We ran r²SCAN0 on EuMnO3 [Pnma] and found that its m_spin(Eu) is 5.90 Bohr magnetons and its m_spin(Mn) is 3.34 Bohr magnetons. When CeNiC2 [Amm2] is calculated with r²SCAN+D4, the ΔHf is -0.34 eV per atom. We ran revPBE+D3 on KCN [Pmmn, no. 59] (remark: in the model cell's axes, which needn't be the real crystal's) and found that its elastic stiffness coefficient c11 is 24.4 GPa, its elastic stiffness coefficient c12 is 2.3 GPa, its elastic stiffness coefficient c13 is 17.7 GPa, its elastic stiffness coefficient c33 is 37.2 GPa, its elastic stiffness coefficient c44 is 2.3 GPa and its elastic stiffness coefficient c66 is 3.6 GPa. Experimentally, RbTbSe2 (R-3m) has a = 4.22, c = 23.631 Å (153 K, X-ray diffraction). We ran r²SCAN0 on RbTbSe2 (rubidium terbium selenide) [R-3m, no. 166] and found that its a is 4.228 Å and its c is 23.814 Å. We ran AM05 on Heusler Co2TiAl [Fm-3m, no. 225] and found that its mean atomic volume is 11.9 Å³ per atom. In the lab, Ca3Al2Si3O12 (Ia-3d) shows a static permittivity of 8.53 (grossular, 298 K). We ran PBE+D3 on Ca3Al2Si3O12 [Ia-3d, no. 230] and found that its static εr is 9.1. In the lab, NiO (Fm-3m) shows a longitudinal speed of sound of 6.58 km/s (298 K), a transverse speed of sound of 3.68 km/s (293 K) and a Debye temperature of 578 K (NaCl type, from elastic constants). When NiO (nickel oxide) [Fm-3m, no. 225] is calculated with optB88-vdW, the longitudinal sound speed is 6.73 km/s, the transverse sound velocity vt is 3.43 km/s and the Debye characteristic temperature is 542 K. When XA-type Fe2CoSi is calculated with vdW-DF3-opt2, the ΔHf is -0.36 eV per atom. In experiments on BaTiO3 (P4mm), the smallest direct gap is 3.13 eV (tetragonal, single crystal, 298 K, from k^2 extrapolation, optical absorption edge). We ran HISS on tetragonal perovskite BaTiO3 (r2SCAN-optimized structure) and found that its calculated Eg (direct) is 4.50 eV. Measurements on BiB3O6 (C2) find a refractive index of 1.917 (single crystal, at 1064 nm, greatest principal value, 298 K). When alpha-BiB3O6 [C2] is calculated with hybrid DFT (HSE06) (remark: of the electrons alone, at long wavelengths), the index of refraction (n) is 1.76 and the Δn is 0.156. When orthorhombic Al2W3O12 is calculated with DFT-LDA (remark: the highest polar mode's), the long-wavelength transverse optical (TO) phonon frequency is 1059 cm^-1. We ran DFT (PBE) on Ba2YInSe5 [Cmc21] and found that its ΔHf is -1.66 eV per atom.